Calculated properties

| Formula | Space group | System | Method | Remark | Result | lab value |
|---|---|---|---|---|---|---|
| HfSn2S3Se3 | - | neutral Sn-on-Se antisite (next to 2 Hf and 1 Sn) in a sheet, 27-atom cell | rVV10 | doubtful | electron affinity 5.39 eV | - |
| monoclinic In₂Ga₂Al₃N₇ | Cm, #8 | Mg-for-Al substitution (site 3 of 3), 1 in 6 | HSE06 | doubtful: it includes the strain energy of another functional's geometry | substitution energy 3.58 eV | - |
| chalcopyrite ZnSiAs₂ | I-42d, #122 | Co-for-Si substitution, 1 in 10 | HSE06 | - | computed gap between filled and empty levels 0.000 eV; net spin moment of the cell 1 μB; largest spin moment on one atom 1.993 μB | - |
| MgLaCdIn | F-43m | - | HSE06 | - | volume 26.3 Å³ per atom | - |
| Fe5Ni | - | (010) film, about 15 Å thick ({110} on the underlying cubic axes), with Mn for the outermost Fe | PBEsol | doubtful | net moment 0.58 μB per atom | - |
| HfTiSe3Te | Pm | neutral Se vacancy (site 2 of 3), 24-atom cell | HSE06+D3(BJ) | - | density of states within about 0.4 eV of the Fermi level 0.353 states/eV per atom | - |
| orthorhombic La₂PtAs | Cmcm, #63 | - | r²SCAN | - | energy of formation -1.50 eV per atom | - |
| Co2AsPS2 | Pm | - | PBEsol+DMFT | - | largest lasting moment of a d shell in the paramagnet 0.049 μB; largest instantaneous moment of a d shell 1.314 μB | - |
| V2MoAu | - | (100) film, about 9 Å thick (on the ordered crystal's own axes), with Pt for the outermost Au | r²SCAN | doubtful | net moment 0.37 μB per atom | - |
| tetragonal FeIr₂Rh(100) surface | I-4m2, #119 | 3.8 Å film | BEEF-vdW | doubtful: it includes the strain energy of another functional's geometry | surface energy 2.51 J/m² | - |
| tetragonal La₂ScRh₄P₃ | P-4m2, #115 | neutral La monovacancy, 30-atom cell, from the pure elements | HSE06 | doubtful: it includes the strain energy of another functional's geometry | defect formation energy 4.26 eV | - |
| monoclinic Sc₃ZrO₆ | P2₁/m, #11 | N-for-O substitution (site 2 of 6), 1 in 24 | HSE06 | - | density of states within about 0.4 eV of the Fermi level 0.056 states/eV per atom | - |
| CrTiHfN3 | P3m1 | - | PBEsol+DMFT | not the ground state | largest lasting moment of a d shell in the paramagnet 1.819 μB; largest instantaneous moment of a d shell 2.383 μB | - |
| orthorhombic Ga₂Te₅ | Cmc2₁, #36 | 2D sheet, 1 layer | r²SCAN+D3(BJ) | - | computed band gap 1.13 eV | Ga2Te5 (I4/m): smallest direct gap 1.36 eV (film, optical absorption corrected for scattering) |
| hexagonal Y₅As₃ | P6₃/mcm, #193 | - | BLYP | - | density of states within about 0.4 eV of the Fermi level 0.730 states/eV per atom | - |
| monoclinic KTi₃O₆ | P2₁/m, #11 | - | SevenNet-0 (machine-learned potential) | - | energy of formation -2.87 eV per atom | - |